First-principles data

At the OFR2 level, Mn₂Mo in I4/mmm (remark: doubtful) shows a magnetic moment of 0.96 Bohr magnetons per atom. According to r²SCAN-L, magnesiocoulsonite (MgV₂O₄) (remark: not the ground state) has a magnetic moment of 0.57 Bohr magnetons per atom. At the PBEsol level, SrVO₂ in R-3m (remark: not the ground state) shows a magnetic moment of 0.66 Bohr magnetons per atom. At the PBEsol level, Mo₃Mn₃Ir₃SiGe₂ in Imm2 (remark: doubtful) shows a magnetic moment of 0.53 Bohr magnetons per atom. At the vdW-DF-cx+SOC level, VMo₃S₂Se₆ in P3m1 shows a magnetic moment of 0.07 Bohr magnetons per atom. According to TASK, Ti₂CoIn in F-43m (remark: doubtful) has a magnetic moment of 0.51 Bohr magnetons per atom. In experiments on unstrained Ni (Fm-3m), the saturation moment per atom is 0.6 μB (bulk). According to r²SCAN+rVV10, hcp Ni in P63/mmc (+1.5% shear strain between [1-100] and [11-20]) has a magnetic moment of 0.68 Bohr magnetons per atom. At the HSE06 level, CoPdNi₄ in F-43m (remark: doubtful) shows a magnetic moment of 1.04 Bohr magnetons per atom. Experiment gives unstrained MnGaGe (P4/nmm) a net moment of 0.553 μB/atom (at 4.2 K, from the saturation magnetisation). At the GAM level, MnGaGe in P4/nmm (strained +0.75% in shear between [110] and [001]) shows a magnetic moment of 1.05 Bohr magnetons per atom. At the PBEsol level, MnSnN₂ in I-42d (cell parameters taken from ZnSnN₂) shows a magnetic moment of 1.20 Bohr magnetons per atom. At the BLYP level, Ti₂Co₃Al in P4/mmm shows a magnetic moment of 0.24 Bohr magnetons per atom. According to LDA, MnPd in Cmmm (remark: not the ground state) has a magnetic moment of 2.07 Bohr magnetons per atom. At the rVV10 level, VClBr₃ in Pmn2₁ (4 GPa) shows a magnetic moment of 0.20 Bohr magnetons per atom. According to PBEsol, MnBeGeSiAs₄ in I-4 has a magnetic moment of 0.60 Bohr magnetons per atom. According to MS-B86bl, FeO in P42/mmc (remark: not the ground state) has a magnetic moment of 0.95 Bohr magnetons per atom. At the optB88-vdW level, MnFe₂Pt in R-3m (remark: not the ground state) shows a magnetic moment of 2.25 Bohr magnetons per atom.